{"formula": "bcc iron", "sg": "Im-3m, no. 229", "lab value": "saturation moment per atom 2.2 μB (bcc)", "xc": "DFT (PBE)", "magnetization M [μB/atom]": 2.2}
{"formula": "Fe2CoNi", "sg": "Cmcm", "case": "(001) surface, 6.2 Å film", "xc": "DFT (PBEsol)", "magnetization M [μB/atom]": 2.0}